Computed values

DFT-r2SCAN predicts that the (120) facet of potassium metavanadate (space group Pbcm, #57) has a surface energy of 0.27 J/m².
r2SCAN+U gives Fe2TiO5 (space group C2) a density of 4.73 g/cm³ and an energy above competing phases of 31 meV/atom. Experiment gives Fe2TiO5 (pseudobrookite, Cmcm) a density of 4.36 g/cm³ (from X-ray cell).
DFT-r2SCAN gives B2GaPt2 (space group C2/m, #12) a volume of 12.1 Å³ per atom.
DFT-r2SCAN predicts that CIn3 (space group P-3m1, #164) has a volume of 20.5 Å³ per atom.
DFT-r2SCAN predicts that CuLa2O5Sr (space group C2/m, #12) has a magnetic moment of 0.00 μB per atom.
PBEsol, harmonic gives TaV3Al12 (space group P42/mnm) a lowest optical phonon at Γ (negative if imaginary) by PBEsol of 97 cm⁻¹, a highest phonon at Γ without the LO shift by PBEsol of 418 cm⁻¹, a lowest phonon among the waves that double the cell (negative if imaginary) by PBEsol of 58 cm⁻¹, a most imaginary phonon (negative, or 0 if there is none) by PBEsol of 0 cm⁻¹, a top of the phonon spectrum by PBEsol of 423 cm⁻¹ and a mean phonon frequency by PBEsol of 269 cm⁻¹.
DFT-r2SCAN gives AsOsTa (space group F-43m, #216) a shear modulus of 77 GPa and a Young's modulus of 206 GPa.
DFT-r2SCAN gives Co2Pd13Sc3Ti2 (space group P4/mmm, #123) (remark: the magnetic order is undecided) a largest atomic moment of 1.87 μB, a magnetisation of 0.13 T and a size of the spin polarisation at Fermi level of 49 %.
DFT-r2SCAN predicts that As4Ga7GeNi12 (space group P1, #1) has a volume of 13.3 Å³ per atom.
DFT-HSE06 predicts that zinc aluminum selenide (space group Imma, #74) has a calculated band gap of 1.50 eV. In the lab, ZnAl2Se4 (phase not stated) shows a band gap of 3.68 eV (single crystal, 10 K, direct, A exciton series limit, E||c, excitonic reflection spectra).
DFT-r2SCAN gives the (001) facet of Ge3La2Li2 (space group Cmcm, #63) a work function of 3.59 eV.
DFT-r2SCAN predicts that the (10-12) facet of La2MoO6 (space group P-3m1, #164) (remark: perhaps lowered by a distortion) has a surface energy of 0.75 J/m².
DFT-r2SCAN gives Fe4AlGeO8 (space group P213) a largest atomic moment of 3.59 μB, a magnetisation of 1.38 T and a lead of parallel spins over the best other order of 5 meV per magnetic atom.
r2SCAN+rVV10 predicts that Au2Co2Se5 (space group P6_3/mmc, #194) has a magnetic moment of 0.00 μB per atom.
DFT-r2SCAN gives CrMoNi6 (space group P4/mmm, #123) a volume of 11.3 Å³ per atom.
DFT-r2SCAN predicts that As2Ba2Ni (space group P6_3/mmc, #194) has a volume of 28.6 Å³ per atom.
r2SCAN+U predicts that pyrophanite (manganese titanate) has a volume of 10.9 Å³ per atom. In the lab, it shows a volume of 10.89 Å³/atom (diffraction).
r2SCAN+U predicts that CaCu3O12Tc4 (space group Im-3, #204) has a density of 6.42 g/cm³.
r2SCAN+U+rVV10 gives Br7CdLi7Mn6S7 (space group R3, #146) a density of 3.23 g/cm³ and an energy above competing phases of 66 meV/atom.
DFT-r2SCAN gives Hf5O32Th10Ti (space group P2, #3) a magnetic moment of 0.00 μB per atom.
r2SCAN+rVV10 predicts that the (120) surface of MnS2 (space group Pnnm) has a surface energy of 0.36 J/m².
DFT-r2SCAN predicts that FeTi2Zn3 (space group P6_3/mmc, #194) has a magnetic moment of 0.06 μB per atom.
r2SCAN+rVV10 predicts that Cu2Se3 (space group Pnma, #62) has a volume of 19.8 Å³ per atom.
r2SCAN+U gives FeGa2LiMo2O8 (space group Cm, #8) a formation energy of -2.01 eV per atom.